Relaxed structures from a DFT study of interstitial Ru in Si2ON2 (Cmc21)

They can include metastable forms and reference structures, such as a clean host or a free molecule. Learned potentials proposed many of the starting structures, and made any amorphous part.

A periodic cell (N32O16RuSi32, charge +2, atomic moments summing to 1.9 μB), relaxed in r2SCAN with forces of up to 0.12 eV/Å left:
81
Lattice="8.8846 -5.5009 0 -8.8846 -5.5009 0 0 -5.5009 -9.712" pbc="T T T"
O 0.001 -9.854 -9.466
O -4.445 -12.595 -9.446
O 4.448 -12.596 -9.446
O 0.002 -15.288 -9.308
N -2.525 -14.441 -8.964
N 2.528 -14.44 -8.964
N -6.954 -11.699 -8.976
N -1.936 -11.697 -8.965
N 1.94 -11.697 -8.965
N 6.956 -11.699 -8.976
N -2.49 -8.943 -8.962
N 2.493 -8.943 -8.961
Si -1.571 -11.855 -7.297
Si 1.573 -11.855 -7.297
Si -5.912 -9.057 -7.313
Si -2.821 -9.115 -7.29
Si 2.823 -9.115 -7.29
Si 5.914 -9.057 -7.313
Si -1.598 -6.381 -7.316
Si 1.6 -6.381 -7.316
Ru 0.002 -14.969 -7.097
O 0.001 -12.326 -7.059
O -4.39 -9.468 -7.011
O 4.392 -9.468 -7.012
O 0.001 -6.575 -7.016
N -6.935 -10.3 -6.575
N 6.937 -10.299 -6.575
N -2.534 -13.081 -6.538
N 2.535 -13.081 -6.538
N -1.876 -10.34 -6.535
N 1.878 -10.34 -6.535
N -2.488 -7.592 -6.529
N 2.49 -7.591 -6.529
Si -5.986 -7.416 -4.852
Si 5.989 -7.416 -4.852
O 0.002 -4.243 -4.929
Si -1.557 -10.194 -4.846
Si 1.56 -10.194 -4.846
Si -2.85 -7.447 -4.85
Si 2.853 -7.447 -4.85
Si -1.633 -4.672 -4.842
Si 1.637 -4.672 -4.841
O 0.001 -9.868 -4.561
O -4.415 -7.094 -4.61
O 4.418 -7.095 -4.61
N -1.951 -11.7 -4.101
N 1.953 -11.7 -4.101
N -6.365 -8.937 -4.097
N -2.488 -8.95 -4.105
N 2.491 -8.95 -4.105
N 6.368 -8.938 -4.097
N -1.902 -6.187 -4.117
N 1.905 -6.187 -4.117
Si -2.854 -9.094 -2.431
Si 2.856 -9.094 -2.431
Si -7.319 -6.355 -2.43
Si 7.321 -6.355 -2.43
Si -1.568 -6.338 -2.421
Si 1.57 -6.338 -2.421
Si -2.896 -3.593 -2.415
Si 2.898 -3.593 -2.414
O 0.001 -12.214 -2.188
O -4.42 -9.442 -2.175
O 4.423 -9.442 -2.175
O 0.001 -6.662 -2.178
N -1.89 -10.321 -1.677
N 1.892 -10.321 -1.676
N -6.363 -7.577 -1.681
N -2.506 -7.574 -1.685
N 2.508 -7.574 -1.685
N 6.365 -7.577 -1.681
N -1.942 -4.825 -1.682
N 1.945 -4.825 -1.682
Si -2.881 -7.413 -0.018
Si 2.883 -7.414 -0.018
Si -7.288 -4.678 -0.004
Si -1.564 -4.682 -0.009
Si 1.567 -4.681 -0.008
Si 7.291 -4.678 -0.004
Si -2.876 -1.94 -0.012
Si 2.879 -1.94 -0.012

A periodic cell (N32O16RuSi32, charge +3, atomic moments summing to 1 μB), relaxed in r2SCAN with forces of up to 0.14 eV/Å left:
81
Lattice="8.8846 -5.5009 0 -8.8846 -5.5009 0 0 -5.5009 -9.712" pbc="T T T"
O -0.064 -15.212 -9.573
O 0.004 -9.787 -9.451
O 4.474 -12.645 -9.408
O -4.394 -12.507 -9.442
Ru 0.241 -13.059 -9.101
N -2.508 -14.463 -8.966
N -1.721 -11.828 -9.034
N 1.867 -11.655 -8.997
N 6.97 -11.728 -8.981
N -6.919 -11.597 -8.958
N -2.509 -9.011 -8.992
N 2.528 -8.868 -8.966
N 2.185 -14.229 -8.931
Si -1.632 -11.854 -7.27
Si -2.903 -9.1 -7.324
Si 6.006 -9.129 -7.278
Si -6.074 -9.019 -7.258
Si 2.882 -8.986 -7.281
Si -1.569 -6.367 -7.292
Si 1.564 -6.273 -7.274
O 0.065 -12.248 -7.245
Si 1.7 -11.727 -7.22
O -4.508 -9.409 -7.228
O 0.01 -6.667 -7.073
O 4.429 -9.403 -7.043
N -1.972 -10.358 -6.56
N -2.51 -7.611 -6.556
N -2.477 -13.114 -6.537
N 2.563 -12.987 -6.514
N 6.941 -10.359 -6.54
N -7.007 -10.242 -6.529
N 1.919 -10.222 -6.533
N 2.532 -7.483 -6.538
Si -1.586 -10.201 -4.864
Si -2.846 -7.445 -4.87
Si 2.879 -7.353 -4.857
Si -1.566 -4.698 -4.862
Si 1.561 -10.102 -4.836
Si 6.008 -7.453 -4.849
Si -5.966 -7.356 -4.819
Si 1.546 -4.603 -4.84
O -0.022 -9.825 -4.649
O 4.455 -7.054 -4.612
O -4.397 -7.047 -4.584
O -0.02 -4.282 -4.589
N -1.898 -11.733 -4.134
N 1.959 -11.619 -4.109
N -2.544 -8.981 -4.139
N 6.34 -8.985 -4.126
N -6.382 -8.871 -4.109
N 2.493 -8.865 -4.108
N -1.848 -6.244 -4.123
N 1.921 -6.127 -4.105
Si -2.902 -9.125 -2.471
Si 2.899 -9.046 -2.457
Si 7.327 -6.372 -2.455
Si -2.87 -3.624 -2.45
Si -1.544 -6.383 -2.445
Si -7.305 -6.293 -2.441
Si 1.581 -6.283 -2.439
Si 2.873 -3.528 -2.441
O 0.02 -12.127 -2.162
O -4.465 -9.408 -2.162
O 4.443 -9.417 -2.153
O 0.035 -6.726 -2.02
N -1.998 -10.375 -1.709
N 1.942 -10.262 -1.691
N -2.482 -7.625 -1.705
N 6.411 -7.62 -1.693
N -6.353 -7.511 -1.677
N 2.554 -7.511 -1.698
N -1.927 -4.871 -1.7
N 1.915 -4.762 -1.69
Si -2.882 -7.478 -0.056
Si 2.941 -7.357 -0.063
Si -7.348 -4.667 -0.055
Si -1.532 -4.676 -0.054
Si 7.221 -4.73 -0.053
Si 1.563 -4.534 -0.043
Si -2.828 -1.981 -0.028
Si 2.911 -1.846 -0.013

A periodic cell (N32O16RuSi32, charge +2), relaxed in HSE06 with forces of up to 0.10 eV/Å left:
81
Lattice="8.8846 -5.5009 0 -8.8846 -5.5009 0 0 -5.5009 -9.712" pbc="T T T"
O -0.084 -15.293 -9.498
O -4.38 -12.505 -9.463
O 0.004 -9.768 -9.476
O 4.464 -12.652 -9.436
Ru 0.339 -13.106 -9.112
N -2.559 -14.487 -8.978
N -1.704 -11.832 -9.033
N 6.946 -11.746 -8.979
N -6.905 -11.598 -8.955
N 1.899 -11.608 -8.973
N -2.51 -9.022 -8.992
N 2.527 -8.854 -8.961
N 2.216 -14.243 -8.936
Si -1.573 -11.87 -7.279
Si -2.895 -9.117 -7.322
Si 5.993 -9.122 -7.288
Si -6.064 -9.008 -7.269
Si 2.874 -8.988 -7.278
Si -1.574 -6.369 -7.297
Si 1.567 -6.266 -7.278
Si 1.662 -11.732 -7.225
O -4.499 -9.401 -7.202
O 0.066 -12.23 -7.13
O 0.008 -6.64 -7.076
O 4.42 -9.384 -7.021
N -1.97 -10.373 -6.561
N -2.494 -7.625 -6.555
N -2.468 -13.115 -6.548
N 2.564 -12.983 -6.517
N 6.917 -10.365 -6.548
N -6.989 -10.239 -6.532
N 1.924 -10.224 -6.524
N 2.514 -7.485 -6.532
Si -1.584 -10.206 -4.872
Si -2.85 -7.454 -4.877
Si 6.014 -7.456 -4.866
Si 2.88 -7.352 -4.857
Si -1.578 -4.701 -4.874
Si 1.561 -10.1 -4.838
Si -5.974 -7.354 -4.828
Si 1.548 -4.601 -4.85
O -0.022 -9.842 -4.64
O -4.402 -7.072 -4.596
O 4.458 -7.072 -4.63
O -0.025 -4.311 -4.615
N -1.913 -11.73 -4.131
N 1.977 -11.607 -4.101
N -2.528 -8.979 -4.135
N 6.35 -8.98 -4.125
N -6.407 -8.858 -4.105
N 2.473 -8.853 -4.097
N -1.885 -6.234 -4.13
N 1.955 -6.108 -4.105
Si -2.891 -9.122 -2.466
Si -1.55 -6.374 -2.457
Si 7.324 -6.374 -2.455
Si -2.878 -3.623 -2.451
Si 2.878 -9.033 -2.444
Si -7.305 -6.286 -2.438
Si 1.583 -6.266 -2.445
Si 2.872 -3.517 -2.441
O 0.019 -12.134 -2.184
O -4.461 -9.395 -2.188
O 4.429 -9.403 -2.17
O 0.031 -6.684 -2.126
N -1.994 -10.379 -1.701
N 1.919 -10.254 -1.68
N -2.467 -7.626 -1.704
N 6.412 -7.624 -1.692
N -6.351 -7.502 -1.672
N 2.534 -7.501 -1.69
N -1.948 -4.873 -1.696
N 1.928 -4.752 -1.685
Si -2.857 -7.475 -0.047
Si 2.915 -7.338 -0.045
Si -7.363 -4.662 -0.034
Si -1.529 -4.7 -0.047
Si 7.213 -4.741 -0.035
Si 1.569 -4.538 -0.031
Si -2.844 -1.995 -0.026
Si 2.925 -1.84 -0.008

A periodic cell (N32O16RuSi32, charge +2), relaxed in DD-RSH-CAM with forces of up to 0.12 eV/Å left:
81
Lattice="8.8846 -5.5009 0 -8.8846 -5.5009 0 0 -5.5009 -9.712" pbc="T T T"
O -0.064 -15.339 -9.543
O 4.456 -12.704 -9.475
O -4.39 -12.584 -9.493
O 0.009 -9.833 -9.52
Ru 0.321 -13.136 -9.075
N -2.49 -14.462 -8.96
N -1.74 -11.809 -9.013
N 6.911 -11.722 -8.964
N 1.899 -11.639 -8.969
N -2.477 -8.997 -8.976
N 2.498 -8.87 -8.951
N 2.2 -14.262 -8.923
N -6.883 -11.613 -8.948
Si -1.58 -11.843 -7.267
Si -2.891 -9.09 -7.316
Si 6.007 -9.095 -7.283
Si -6.063 -9.013 -7.264
Si 2.875 -8.992 -7.278
Si -1.581 -6.346 -7.292
Si 1.569 -6.271 -7.28
Si 1.654 -11.733 -7.221
O -4.492 -9.332 -7.22
O 0.052 -12.147 -7.126
O 4.432 -9.315 -7.069
O 0.002 -6.57 -7.11
N -2.445 -13.102 -6.532
N 2.517 -13.003 -6.509
N -2.001 -10.359 -6.549
N 6.894 -10.353 -6.535
N -6.948 -10.262 -6.523
N 1.973 -10.246 -6.513
N -2.47 -7.612 -6.541
N 2.475 -7.508 -6.522
Si -1.585 -10.204 -4.871
Si 6.015 -7.453 -4.86
Si -2.849 -7.45 -4.87
Si 2.872 -7.377 -4.856
Si -1.579 -4.696 -4.87
Si 1.57 -10.124 -4.839
Si -5.985 -7.381 -4.83
Si 1.558 -4.623 -4.85
O -0.014 -9.915 -4.682
O 4.45 -7.145 -4.663
O -0.016 -4.382 -4.651
O -4.412 -7.147 -4.635
N -1.957 -11.706 -4.114
N 2.004 -11.618 -4.093
N -2.479 -8.957 -4.119
N 6.393 -8.956 -4.108
N -6.432 -8.869 -4.091
N 2.444 -8.863 -4.086
N -1.933 -6.207 -4.114
N 1.985 -6.116 -4.097
Si -2.877 -9.096 -2.462
Si 7.316 -6.352 -2.45
Si -1.56 -6.348 -2.453
Si 2.87 -9.035 -2.442
Si -7.302 -6.29 -2.44
Si 1.584 -6.268 -2.447
Si -2.875 -3.598 -2.446
Si 2.874 -3.523 -2.437
O 0.013 -12.067 -2.22
O -4.449 -9.322 -2.224
O 4.43 -9.33 -2.207
O 0.022 -6.6 -2.169
N -2.016 -10.368 -1.689
N 1.962 -10.28 -1.667
N -2.435 -7.617 -1.684
N 6.437 -7.614 -1.677
N -6.392 -7.524 -1.661
N 2.481 -7.526 -1.671
N -1.985 -4.865 -1.681
N 1.978 -4.779 -1.67
Si -2.851 -7.471 -0.038
Si 2.907 -7.365 -0.04
Si -7.348 -4.686 -0.033
Si -1.537 -4.695 -0.043
Si 7.227 -4.737 -0.035
Si 1.574 -4.569 -0.03
Si -2.843 -1.985 -0.021
Si 2.913 -1.87 -0.008
